{"formula": "NaCoF3", "sg": "Pnma", "case": "(100) surface, 8.4 Å film", "xc": "HSEsol", "remark": "not the ground state", "maximum site-projected spin moment [μB]": 2.735}
{"formula": "scheelite-type barium tungstate", "case": "Lu_{Ba}, substituted fraction x = 1/4", "xc": "TASK", "maximum site-projected spin moment [μB]": 0.529}
{"formula": "Sr2CuCrO3S", "sg": "P4/nmm", "xc": "PBEsol", "maximum site-projected spin moment [μB]": 2.335}
{"formula": "LuF3", "sg": "Pm-3m", "case": "neutral F vacancy, 32-atom cell", "xc": "DD-r2SCANH", "remark": "doubtful: the result may have an error that comes from the set-up or the analysis", "maximum site-projected spin moment [μB]": 0.046}
{"formula": "InMnF3", "sg": "Ama2", "case": "(100) slab, 8.1 Å thick film", "xc": "HISS", "remark": "not the ground state; doubtful: the result may have an error that comes from the set-up or the analysis", "maximum site-projected spin moment [μB]": 4.339}
{"formula": "Ca3FeN3", "sg": "Cmcm", "xc": "HSE06", "maximum site-projected spin moment [μB]": 2.384}
{"formula": "manganese(II) fluorosulfate", "sg": "P-3", "case": "freestanding sheet, number of layers: 1", "xc": "LDA+U", "maximum site-projected spin moment [μB]": 4.643, "harmonic average of the effective mass of holes over crystal directions [m0]": 1.868}
{"formula": "Ba2BiTaO6", "sg": "R-3", "case": "C_{O}, substituted fraction x = 1/18", "xc": "HSE06", "remark": "doubtful", "maximum site-projected spin moment [μB]": 1.285}
{"formula": "nickel selenate", "sg": "Cmcm", "xc": "SCAN+rVV10", "maximum site-projected spin moment [μB]": 1.711}
{"formula": "triclinic copper tungstate", "case": "(100) slab, 4.6 Å thick film", "xc": "r²SCAN", "remark": "not the ground state; doubtful: differences from other cells or methods may come from unequal k-meshes, smearings or other settings", "maximum site-projected spin moment [μB]": 0.278}
{"formula": "Al7NAs6", "sg": "R3", "case": "V_{Al}^0 (site 3 of 3), calculated in a cell of 42 atoms", "xc": "HSE06", "maximum site-projected spin moment [μB]": 0.325}
{"formula": "TlFeBr3", "sg": "Pnma", "case": "(001) slab, 15.1 Å thick film", "xc": "optPBE-vdW", "maximum site-projected spin moment [μB]": 3.448}
{"formula": "CrPd2O6", "sg": "C2/m", "case": "freestanding sheet, number of layers: 1", "xc": "HSE06", "maximum site-projected spin moment [μB]": 1.842}
{"formula": "Rb2RhF6", "sg": "P-3m1", "case": "(11-20) surface, 5.9 Å film", "xc": "r²SCAN", "maximum site-projected spin moment [μB]": 0.624}
{"formula": "PrTeCl", "sg": "P4/nmm", "xc": "PBEsol", "maximum site-projected spin moment [μB]": 2.041}
{"formula": "Li3SbNi2O6", "sg": "C2/m", "xc": "PBEsol", "maximum site-projected spin moment [μB]": 1.545, "measured": "ordered moment 1.62 μB (for Ni, low-temperature neutron powder diffraction)"}
{"formula": "TiVO3", "sg": "R3c", "xc": "r²SCAN", "maximum site-projected spin moment [μB]": 2.129}
{"formula": "macedonite (lead titanate)", "case": "Ga_{Pb}, Ga doping level: 16.7%", "xc": "r²SCAN", "remark": "doubtful: two programs disagree under PBEsol", "maximum site-projected spin moment [μB]": 0.396}
{"formula": "Ba2Sc2O5", "sg": "Ima2", "case": "V_{O}^0 (6-fold site), calculated in a cell of 36 atoms", "xc": "r²SCAN", "maximum site-projected spin moment [μB]": 0.036}
{"formula": "TiVO4", "sg": "P21/m", "case": "(001) slab, 17.9 Å thick film", "xc": "LDA+U", "maximum site-projected spin moment [μB]": 0.994}
{"formula": "NiTaO4", "sg": "I41md", "case": "(110) slab, 9.3 Å thick film", "xc": "r²SCAN", "maximum site-projected spin moment [μB]": 1.002}
{"formula": "La3Cr2N6", "sg": "I4/mmm", "case": "(101) slab, 11.2 Å thick film", "xc": "HISS", "remark": "doubtful", "maximum site-projected spin moment [μB]": 1.894}
{"formula": "Pr2S2Te", "sg": "I4/mmm", "xc": "HSE06", "maximum site-projected spin moment [μB]": 1.898}
{"formula": "Fe3Co2Ni", "sg": "P3m1", "case": "(11-20) surface, 7.3 Å film", "xc": "HSE06", "remark": "not the ground state", "maximum site-projected spin moment [μB]": 3.366}
{"formula": "FePd2Ni5", "sg": "Pbam", "case": "Ni_{Fe}^0, calculated in a cell of 32 atoms", "xc": "HSE06", "maximum site-projected spin moment [μB]": 3.571}
{"formula": "CuZn2P2O8", "sg": "P-1", "case": "(001) slab, 12.3 Å thick film", "xc": "vdW-DF-C09", "maximum site-projected spin moment [μB]": 0.563}
{"formula": "Ba2CoB2O6", "sg": "C2/m", "xc": "PBEsol+U", "remark": "not the ground state", "maximum site-projected spin moment [μB]": 2.741}
{"formula": "ZrNiInSe3", "sg": "Cmcm", "case": "Mn_{Ni}, substituted fraction x = 1/6", "xc": "r2SCAN+rVV10", "maximum site-projected spin moment [μB]": 4.107}
{"formula": "Fe", "sg": "Fm-3m", "case": "(001) surface, 6.8 Å film", "xc": "PBEsol", "remark": "doubtful", "maximum site-projected spin moment [μB]": 2.560}
{"formula": "CaMn2NP", "case": "(100) film, about 7 Å thick (on the ordered crystal's own axes), with Fe for the outermost Mn", "xc": "HSE06", "maximum site-projected spin moment [μB]": 2.819}
{"formula": "K2FeCuC6N6", "sg": "P-1", "xc": "PBEsol+SOC", "maximum site-projected spin moment [μB]": 0.591, "highest atom-resolved orbital moment m_L in absolute value [μB]": 0.087}
{"formula": "Cs2CdNiF6", "sg": "Fm-3m", "xc": "AM05", "remark": "not the ground state", "maximum site-projected spin moment [μB]": 1.634}